DFT results

compound & space group & system & method & remark & V/N [Å^3/atom] & experiment \\
\hline
Cs2PdC2 & No. 164 & - & GGA-PBEsol & - & 28.2 & volume 29.02 Å³/atom (diffraction) \\
SrMgO2 & No. 166 & - & GGA-PBE & - & 13.7 & - \\
Co3NiSiGe & No. 6 & - & SevenNet-0 (machine-learned potential) & - & 11.2 & - \\
Ta3W4Ag & No. 6 & at 10 GPa & PET-OMat-S (machine-learned potential) & - & 16.3 & - \\
face-centered cubic Ru & - & - & r2SCAN+rVV10 & - & 13.5 & Ru (P63/mmc): volume 13.55 Å³/atom (diffraction) \\
W3Mo5 & No. 5 & +1.2% equibiaxial strain in (001) & r²SCAN & - & 16.0 & - \\
rhombohedral Al4C3 & - & +2% [0001] uniaxial strain & PBE+D3(BJ) & - & 11.7 & unstrained Al4C3 (R-3m): volume 11.42 Å³/atom (diffraction) \\
Ga6N3P2As & No. 156 & - & PET-OMat-S (machine-learned potential) & - & 16.5 & - \\
K4CdMn3F12 & No. 65 & - & PBE+U & - & 16.1 & - \\
α-MnS & Fm-3m & - & r2SCAN+rVV10 & not the ground state & 17.6 & volume 17.82 Å³/atom (diffraction) \\
MgZnO2 & No. 156 & -0.8% [0001] uniaxial strain & rigid-ion Morse (force field) & - & 11.8 & - \\
HfZr2TiO8 & No. 38 & - & r²SCAN & - & 10.9 & - \\
Lu6ZnPbC2 & No. 123 & - & PET-MAD-S 1.6 (machine-learned potential) & - & 20.9 & - \\
Pt2Pd3Ge2Sn3 & No. 156 & at 4 GPa & MACE-MPA-0 (machine-learned potential) & - & 19.8 & - \\
La3Sn2N3O4 & No. 71 & - & RPBE & - & 15.6 & - \\
Cu2MnSn & No. 63 & -0.75% equibiaxial strain in (100) & r²SCAN & - & 14.9 & unstrained Cu2MnSn (Fm-3m): volume 14.72 Å³/atom (diffraction) \\